ordered Ba$_{0.5}$Sr$_{0.5}$O [P4/mmm, no. 123] (at 12 GPa) was studied in PBEsol, where its lowest optical phonon frequency at Γ (imaginary shown as negative) equals -98.72 cm-1 and its average high-frequency dielectric constant equals 4.249.
Within LDA, an isolated sheet of ordered Sn$_{0.5}$Ge$_{0.5}$Se$_2$ (+1.2% biaxial strain in its plane) is found to have a theoretical E$_g$ (direct) of 0.370 eV.
ordered Ge$_{0.25}$Si$_{0.75}$ [Pmm2, no. 25] (at 4 GPa) was studied in PBEsol (remark: doubtful: the gap is so narrow that the bands may be inverted), where its electron effective mass equals 0.32 m_e.
1T-HfSe2 [P-3m1] (-3% biaxial strain in the (0001) plane) was studied in PBE0 (remark: doubtful: the step to a band edge, which was taken from another method's bands, may not hold here), where its theoretical band gap E$_g$ equals 1.06 eV. Experimentally, unstrained HfSe2 (P-3m1) has a band gap of 1.31 eV (20 K, transmittance and thermoreflectance).
Within r²SCAN, NiCr$_3$O$_7$ [R$\bar{3}$, no. 148] is found to have a net magnetization of 0.73 Bohr magnetons per atom.
In3GaSe3S [P3m1] (-3% biaxial strain in the (0001) plane) was studied in PET-MAD-S 1.6+D3(BJ) (machine-learned potential), where its lowest optical phonon frequency at Γ (imaginary shown as negative) equals 19.01 cm-1.
ScNiP [F$\bar{4}$3m, no. 216] was studied in LDA, where its lowest optical phonon frequency at Γ (imaginary shown as negative) equals 267.1 cm-1.
YCo5 [P6/mmm] was studied in PBEsol, where its formation energy equals -0.09 eV per atom.
Within MACE-MPA-0 (machine-learned potential), SnBi$_2$Te$_4$ [I$\bar{4}$m2, no. 119] (+1% uniaxial strain along [001], other dimensions held) is found to have a strain-induced change in total energy of 0.781 meV/atom and an applied uniaxial stress (σ > 0 for tension) of 0.689 GPa.
La$_2$MnFeO$_6$ [P4/mmm, no. 123] was studied in PBE, where its net magnetization equals 0.65 Bohr magnetons per atom.
NbWSe$_2$Te$_2$ [P3m1, no. 156] was studied in optB88-vdW, where its V/N equals 25.1 Å³/atom.
Within revTPSS, Sn5Ge7 [C2] is found to have a V/N of 24.0 Å³/atom.